GGA-PBEsol run on TiS2 (space group Fm-3m, no. 225) finished: D_calc = 3.598 g/cm3, mean nearest-neighbour (NN) spacing = 2.560 Å, cell parameter a = 5.913 Å, average distance from the Ti site to its 8 nearest neighbors = 2.560 Å [expt.: TiS2 (hexagonal, P-3m1): density = 3.22 g/cm³]
GGA-PBEsol run on B2 YZn (space group Pm-3m, no. 221), biaxially strained by -2% in the (111) plane finished: volume per atom = 21.2 Å³ per atom [expt.: unstrained YZn (Pm-3m): volume = 22.56 Å³/atom (diffraction)]
PBE0 run on Ba2TiPbO6 (space group Amm2, no. 38) finished: theoretical electronic band gap = 2.60 eV
GGA-PBE run on pseudobrookite-type MgTi2O5, biaxially strained by -2% in the (100) plane (remark: doubtful) finished: hole effective mass (harmonic mean over directions) = 1.011 mₑ
r2SCAN+D3(BJ)-ATM run on SrCaTi2O6 (space group I-42m, no. 121), biaxially strained by -1.2% in the (001) plane (remark: doubtful) finished: hole effective mass (harmonic mean over directions) = 1.264 mₑ
GGA-PBEsol run on zinc-blende ZnSe, ε_[110] = -2.4%, uniaxial finished: CBM effective mass = 0.09 mₑ [expt.: unstrained ZnSe (F-43m): electron mass = 0.13 m_e]
GGA-PBE run on Li2SrTa2S7 (space group I4/mmm, no. 139), under an applied pressure of 4 GPa finished: relative volume change = -8.502 %
PET-OMAD-S (machine-learned potential) run on ZnSiN2 (space group R3m, no. 160) finished: formation energy from the elements = -0.63 eV per atom